Compound; Space group; System; Method; Result; experimental value
Na2Sr2ZnHgBi2; P-4m2, No. 115; 3 + 3 superlattice; GGA-PBEsol; formation enthalpy -0.5 eV atom⁻¹; -
HfZrNi2Ge4; P4mm, No. 99; -; HSE; near-Fermi-level density of states (DOS, window half-width ≈ 0.4 eV) 0.422 states/eV per atom; -
CoInSn; P4/nbm, No. 125; 2 + 2 superlattice; MACE-MPA-0 (machine-learned potential); "G_H 45.08 GPa; E_VRH 115.1 GPa; Hill-averaged Poisson ratio 0.277; isotropic aggregate V_P 4.101 km/s; polycrystalline shear wave velocity 2.278 km/s; Debye temperature Θ_D from the average sound velocity 284.9 K"; -
InBiTe2; R-3m, No. 166; -; HSE; mean atomic volume 34 Å³ per atom; -
HfFeAg4; F-43m, No. 216; -; HISS; total magnetic moment per atom 0.3 μB/atom; -
In2BrCl; Pmmn; 4 + 4 superlattice; GGA-PBEsol; formation enthalpy -0.7 eV atom⁻¹; -
TiMnV4Mo2; Pmmm, No. 47; 1 + 1 superlattice; mBEEF; calculated band gap E_g 0.0 eV; -
YCd3; Fm-3m, No. 225; -; GGA-PBEsol; "length of lattice vector a 7.047 Å; mass density 8.090 g/cc; average nearest-neighbour interatomic distance 3.051 Å; mean nearest-neighbour (NN) distance of yttrium for a coordination number of 8 3.051 Å"; a = 7.412 Å (diffraction)
Mg4Ru2CuAg; P4/mmm, No. 123; 2 + 2 superlattice; PET-OMAD-S (machine-learned potential); formation enthalpy 0.0 eV atom⁻¹; -
3R-WS2; -; -; HSE06+D3(BJ); mean atomic volume 17 Å³ per atom; volume 17.74 Å³/atom (diffraction)
Ag5Pd5Sn2; Pmmm; 1 + 1 superlattice; LAK; mean atomic volume 18 Å³ per atom; -
Mg4RhNi2Ag; R-3m; -; GGA-PBEsol; calculated band gap E_g 0.0 eV; -
LaAlTe2; Pm, No. 6; -; GGA-PBEsol; Debye temperature Θ_D from the average sound velocity 258.5 K; -
BaSrC4; Cm; 1 + 1 superlattice; PET-OMat-S+D3(BJ) (machine-learned potential); "G_H 11.14 GPa; E_VRH 30.88 GPa; frequency of the highest optical mode at Γ in the computed cell 1866 cm^-1; Hill-averaged Poisson ratio 0.386; isotropic aggregate V_P 4.080 km/s; polycrystalline shear wave velocity 1.760 km/s"; -
Ca4Mg3Cd; Im-3m, No. 229; -; GGA-PBEsol; mean atomic volume 29 Å³ per atom; -
HfZrTiN; Cm, No. 8; 2 + 2 superlattice; BEEF-vdW; calculated band gap E_g 0.0 eV; -